Calculated properties

r2SCAN+SOC gives TlNa₂PSe₄ (space group I4̄2m, no. 121) (pressurized to 6 GPa) a V/N of 23.6 Å^3/atom.
HSE gives NiRuZrSi₂ (space group I4̄m2, no. 119) a V/N of 14.3 Å^3/atom.
HSE06+D3(BJ) gives WTiSe3Te (space group P3m1) (-3% biaxial strain in the (0001) plane) a V/N of 19.7 Å^3/atom.
GGA-PBEsol gives L12 yttrium trialuminide (space group Pm3̄m, no. 221) a V/N of 18.8 Å^3/atom.
GGA-PBEsol gives SnIn₃Ba₂ (space group Cm, no. 8) a V/N of 31.5 Å^3/atom.
GGA-PBEsol predicts that Be₂STe (space group I4̄2d, no. 122) (+3.6% biaxial strain parallel to (001)) has a V/N of 18.4 Å^3/atom.
SevenNet-0 (machine-learned potential) gives Ba₆S₅Te (space group C2/m, no. 12) a V/N of 35.5 Å^3/atom.
PET-OMAD-S (machine-learned potential) predicts that GaZrSi (space group P6̄m2, no. 187) has a V/N of 16.8 Å^3/atom.
MACE-MPA-0 (machine-learned potential) predicts that scandium monoselenide (ScSe) (space group P6̄m2, no. 187) has a V/N of 20.8 Å^3/atom. Experiment gives ScSe (Fm-3m) a volume of 20.09 Å³/atom (diffraction).
r²SCAN predicts that ZrTiNi2Ge4 (space group P4mm) (at 15 GPa) has a V/N of 14.0 Å^3/atom.
r²SCAN gives Sn₇Si (space group P4̄3m, no. 215) a V/N of 33.2 Å^3/atom.
OFR2 predicts that Ni₃Ba (space group R3̄m, no. 166) (uniaxially strained by +2% along [0001]) has a V/N of 19.1 Å^3/atom.
PET-OMat-S (machine-learned potential) gives Ga₄Ti₂La (space group I4/mmm, no. 139) a V/N of 18.8 Å^3/atom.
PET-OMat-S (machine-learned potential) gives Sc₃K₃Se₂STe₃ (space group Cm, no. 8) (uniaxially strained by +1.6% along [100]) a V/N of 29.3 Å^3/atom.
GGA-PBEsol predicts that YLa₃Sb₂Se₂ (space group Pm, no. 6) has a V/N of 29.2 Å^3/atom.
SG4 predicts that AlB₃N₄ (space group P4̄m2, no. 115) (+2.4% biaxial strain parallel to (001)) has a V/N of 7.1 Å^3/atom.